Calculated properties

Task: estimate the r2SCAN meta-GGA result for MgSnSe2 in P4mm.
Answer: theoretical bandgap energy 0.56 eV

Q: What does DFT (PBE) give for tausonite (STO) (6 GPa)?
A: The theoretical bandgap energy is 1.96 eV.
In the lab, SrTiO3 (cubic perovskite, Pm-3m) at ambient pressure shows a band gap of 3.2 eV.

Q: What does PBE+D3(BJ) give for Mg2CdZn3Se6 in P3m1?
A: The theoretical bandgap energy is 1.14 eV.

Task: estimate the DFT-LDA result for intermetallic TlIn in R-3m, No. 166.
Answer: theoretical bandgap energy 0.00 eV
When TlIn (phase not stated) is measured, the band gap is 0 eV (a metal, no gap).

Task: estimate the DFT (PBEsol) result for the barium titanium tin oxide BaTi2SnO6 in Fm-3m, No. 225 (lattice fixed to that of PbTi2SnO6).
Answer: theoretical bandgap energy 1.37 eV

Task: estimate the TPSS result for the aluminum hafnium niobium oxide AlHf2NbO8 in I-4, No. 82.
Answer: theoretical bandgap energy 3.09 eV

Q: What does DFT (PBE) give for the vanadium cobalt nickel silicide VCo2NiSi2 in Pmc2_1, No. 26 (ε_biax = +0.8% in the (001) plane)?
A: The theoretical bandgap energy is 0.00 eV.

Task: estimate the PBEsol0 result for SnGe3S2Se2 in Pm (-1.2% uniaxial strain along [010]).
Answer: theoretical bandgap energy 1.90 eV

Q: What does GW (G0W0@PBE) give for 3R-tungsten disulphide (ε_biax = +2% in the (10-10) plane)?
A: The theoretical bandgap energy is 1.48 eV.
Measurements on unstrained WS2 (3R, R3m) find an optical gap of 2.07 eV.

Task: estimate the MS2 result for AlInGa2O6 in P-3m1.
Answer: theoretical bandgap energy 2.42 eV

Q: What does r²SCAN+rVV10 give for Cr3PbP in P-421m (remark: doubtful)?
A: The theoretical bandgap energy is 0.00 eV.

Task: estimate the HSE06 hybrid DFT result for Ge2SSe in Pmn2_1, No. 31.
Answer: theoretical bandgap energy 1.35 eV
In experiments on Ge2SSe (alloy, Pnma), the band gap is 1.38 eV (polarised absorption and photoreflectance).

Q: What does HSE06 hybrid DFT give for MgScYO4 in Aem2 (at 3 GPa)?
A: The theoretical bandgap energy is 5.30 eV.

Q: What does DFT (PBEsol) give for YAl2N3 in P-3m1 (on the lattice of YSc2N3)?
A: The theoretical bandgap energy is 1.01 eV.

Q: What does GW (G0W0@PBE) give for NaZnCO3F in P-6m2, No. 187 (2 GPa)?
A: The theoretical bandgap energy is 4.69 eV.

Task: estimate the DFT-LDA result for Re3S4Cl in P-1, No. 2 ((001) in-plane biaxial strain of +3%, no out-of-plane cell relaxation).
Answer: theoretical bandgap energy 1.27 eV

Q: What does PBE+D3(BJ) give for the tungsten hafnium sulfide WHfS4 in P2_1/m, No. 11 (6 GPa)?
A: The theoretical bandgap energy is 0.00 eV.

Q: What does revPBE give for the zirconium chromium antimonide Zr10CrSb5 in I422, No. 97 (+2% axial strain in the [110] direction)?
A: The theoretical bandgap energy is 0.00 eV.

Task: estimate the DFT-LDA result for WSSe in P-6m2, No. 187.
Answer: theoretical bandgap energy 0.85 eV
Experimentally, WSSe (P3m1) has an optical gap of 1.89 eV (film, 1 layer, 4 K, reflectance contrast and photoluminescence).

Task: estimate the PBE0 result for the barium zirconium titanium oxide Ba2ZrTiO6 in P4/mmm, No. 123.
Answer: theoretical bandgap energy 4.51 eV
When Ba2ZrTiO6 (alloy, Pm-3m) is measured, the band gap is 3.3 eV (diffuse reflectance).

Task: estimate the HSE06@PBE result for AgI (silver(I) iodide) in P6_3mc, No. 186 (initial symmetry P63mc).
Answer: theoretical bandgap energy 2.40 eV
In the lab, AgI (phase not stated) shows a band gap of 2.78 eV.

Q: What does r2SCAN meta-GGA give for SbVSe2Te2 in P2/m, No. 10?
A: The theoretical bandgap energy is 0.00 eV.

Task: estimate the HSE06@PBE result for the potassium rubidium sulfide K5RbS6 in Amm2, No. 38 ((100) in-plane biaxial strain of -4.5%, no out-of-plane cell relaxation).
Answer: theoretical bandgap energy 2.52 eV

Task: estimate the HSE06@PBE result for GeS2 in P6222 (on the lattice of SiS2).
Answer: theoretical bandgap energy 2.38 eV
In experiments on unstrained GeS2 (phase not stated), the band gap is 3.4 eV.